{"compound": "L12 Mn3Ge", "space_group": "Pm-3m", "system": "uniaxial [001] strain of -2.4%", "method": "r2SCAN meta-GGA", "near-Fermi-level density of states (DOS, window half-width ≈ 0.2 eV) [states/eV per atom]": 0.609, "mean carrier speed at the Fermi energy [10⁵ m/s]": 2.776, "spin polarization P close to the Fermi level [%]": -42.76, "largest single-site spin moment (m_max) [μB]": 3.240, "energy relative to the unstrained structure [meV atom⁻¹]": 3.581, "σ (uniaxial, tension positive) [GPa]": -3.398, "lab value": "unstrained Mn3Ge (Pm-3m): ordered moment = 0.87 μB (powder, for Mn, saturation magnetisation per Mn)"}
{"compound": "rhombohedral MgInCu3Ag", "space_group": "R3m", "method": "PET-OMAD-S (machine-learned potential)", "frequency of the lowest Γ-point optical mode (negative values denote imaginary frequencies) [cm^-1]": 45.60}